Simulation summary

compound	symmetry	system	functional	remark	result	expt.
C15 HfCo₂	Fd3̄m	-	revPBE	-	spin moment per Hf atom 0.15 μB; spin moment per Co atom 0.87 μB	-
α-AlH₃	-	-	GGA-PBE	-	unit-cell edge length a 4.490 Å; cell length c 11.843 Å	a = 4.449, c = 11.804 Å (powder)
α-Zn₃P₂	-	-	r²SCAN+rVV10	-	longitudinal acoustic velocity (vL) 5.22 km s⁻¹; shear wave velocity 2.88 km s⁻¹; Debye temperature TD 363 K	longitudinal speed of sound 5181 m/s, or 5.181 km/s (polycrystal, ultrasonic), transverse speed of sound 2501 m/s, or 2.501 km/s (polycrystal, ultrasonic), Debye temperature 320 K (tetragonal)
cubic SiP₂O₇	Pa3̄	-	GGA-PBEsol	-	formation energy per atom -2.36 eV/atom	-
monoclinic Hg₂SO₄	P2/c	-	revTPSS	-	V/N 17.4 Å3/atom	volume 16.61 Å³/atom (diffraction)
wurtzite ZnO	P6₃mc	-	HSE	-	V/N 11.9 Å3/atom	volume 11.80 Å³/atom (diffraction)
CoP₃ skutterudite	-	-	rVV10	-	computed band-gap energy 0.00 eV	band gap 0.43 eV (skutterudite, 298 K)
wolframite-type FeWO₄	-	lattice parameters and atomic positions from r2SCAN+U	HSE	-	computed band-gap energy 2.21 eV	-
rocksalt EuSe	-	-	r²SCAN+D3	the same as its TO mode, since it is a metal in this method	zone-centre longitudinal optic mode frequency 140 cm^-1	zone-centre LO phonon 189 cm⁻¹ (cubic, 2 K, IR measurement)
Mg4Nb2O9	P-3c1	-	r²SCAN+D3	-	ε(0) 12.9	static permittivity 11 (corundum structure, microwave range)
bixbyite-type Tm₂S₃	-	-	PBE0	-	V/N 24.4 Å3/atom	volume 24.35 Å³/atom (diffraction)
Co2MnSn	Fm-3m	-	PBE0	-	V/N 14.6 Å3/atom	volume 13.57 Å³/atom (diffraction)
cubic SrF₂	Fm3̄m	-	HSE06+D3	-	computed min. direct gap 9.22 eV	-
Rb2CuCl4	Cmce	-	HSEsol	-	formation energy per atom -1.54 eV/atom	-
NaMnF3	Pnma	-	PBE0	-	compression modulus 64 GPa	-
L12 TaRh₃	-	-	optB86b-vdW	-	unit-cell edge length a 3.868 Å	a = 3.86 Å